{"formula": "rhombohedral MnSe", "sg": "R-3m", "case": "(0001) in-plane biaxial strain of -0.75%", "experimental value": "unstrained MnSe (P63mc): volume = 24.70 Å³/atom (diffraction)", "xc": "PET-OMat-S (machine-learned potential)", "cell volume per atom [Å³ per atom]": 19.7}
{"formula": "ZrTiN2", "sg": "P4/mmm", "case": "+1.2% biaxial strain in the (001) plane", "xc": "DFT-PBE", "cell volume per atom [Å³ per atom]": 11.2}
{"formula": "tetragonal Au6InSn", "sg": "P4/mmm", "xc": "BLYP", "cell volume per atom [Å³ per atom]": 21.2}
{"formula": "trigonal Ga3Al3As2PSb3", "sg": "P31c", "xc": "PET-OMat-S+D3(BJ) (machine-learned potential)", "cell volume per atom [Å³ per atom]": 25.2}
{"formula": "Ga7As3Sb4", "sg": "Cm", "xc": "DFT-r2SCAN", "cell volume per atom [Å³ per atom]": 26.1}
{"formula": "antifluorite Mg2Pb", "case": "+1% axial strain in the [110] direction", "experimental value": "unstrained Mg2Pb (Fm-3m): volume = 26.38 Å³/atom (293 K, diffraction)", "xc": "EAM (force field)", "cell volume per atom [Å³ per atom]": 30.6}
{"formula": "orthorhombic PtCoGeSi", "sg": "Pmn2_1", "xc": "MACE-MPA-0 (machine-learned potential)", "cell volume per atom [Å³ per atom]": 14.3}
{"formula": "trigonal TiO2", "sg": "P3_221", "experimental value": "TiO2 (P42/mnm): volume = 10.41 Å³/atom (diffraction)", "xc": "DFT-PBE", "cell volume per atom [Å³ per atom]": 20.2}
{"formula": "PbSi5N8", "sg": "R-3m", "case": "-1.5% biaxial strain in the (0001) plane", "xc": "GFN1-xTB (tight binding)", "cell volume per atom [Å³ per atom]": 9.5}
{"formula": "Pt5Al3", "sg": "Pbam", "case": "+1.2% biaxial strain in the (001) plane", "xc": "PET-OMat-S (machine-learned potential)", "cell volume per atom [Å³ per atom]": 15.0}
{"formula": "perovskite KMgF3", "experimental value": "volume = 12.67 Å³/atom (diffraction)", "xc": "DFT-PBEsol", "cell volume per atom [Å³ per atom]": 12.7}
{"formula": "rhombohedral WCo3Si4", "sg": "R3", "xc": "SevenNet-l3i5 (machine-learned potential)", "cell volume per atom [Å³ per atom]": 12.1}
{"formula": "half-Heusler YPtBi", "case": "(111) in-plane biaxial strain of -3%", "xc": "PET-OMat-S (machine-learned potential)", "cell volume per atom [Å³ per atom]": 24.7}
{"formula": "monoclinic ordered Sn0.5Si1.5GeC", "sg": "Pm", "xc": "PET-MAD-S 1.6 (machine-learned potential)", "cell volume per atom [Å³ per atom]": 15.7}
{"formula": "tetragonal PbTiO3", "experimental value": "volume = 12.63 Å³/atom (diffraction)", "xc": "DFT-PBE", "cell volume per atom [Å³ per atom]": 14.1}
{"formula": "orthorhombic KNaNiF4", "sg": "Fmm2", "case": "(110) in-plane biaxial strain of +2%", "xc": "PET-OMat-S+D3(BJ) (machine-learned potential)", "cell volume per atom [Å³ per atom]": 14.5}
{"formula": "hexagonal WPCl", "sg": "P-6m2", "xc": "DFT (LDA)", "cell volume per atom [Å³ per atom]": 16.5}
{"formula": "orthorhombic Ga2Al2N3P", "sg": "Pmm2", "xc": "DFT (LDA)", "cell volume per atom [Å³ per atom]": 12.6}
{"formula": "LiOsO3", "sg": "R-3c", "case": "+3% biaxial strain in the (0001) plane", "xc": "DFT-PBEsol", "cell volume per atom [Å³ per atom]": 10.0}
{"formula": "cubic PrCrS3", "sg": "Pm-3m", "xc": "DFT-PBEsol", "cell volume per atom [Å³ per atom]": 18.8}
{"formula": "orthorhombic ordered Hf0.75Zr0.25N", "sg": "Cmmm", "case": "at p = 6 GPa", "xc": "DFT-PBE", "cell volume per atom [Å³ per atom]": 11.5}
{"formula": "tetragonal ordered Ba0.5Sr0.5TiO3", "sg": "I4mm", "case": "(001) in-plane biaxial strain of +2.4%", "xc": "MACE-MPA-0 (machine-learned potential)", "cell volume per atom [Å³ per atom]": 13.1}
{"formula": "trigonal AgSbSe2", "sg": "P3m1", "xc": "DFT-PBEsol", "cell volume per atom [Å³ per atom]": 28.8}
{"formula": "orthorhombic ordered InP0.5As0.5", "sg": "Pmn2_1", "xc": "GFN1-xTB (tight binding)", "cell volume per atom [Å³ per atom]": 27.3}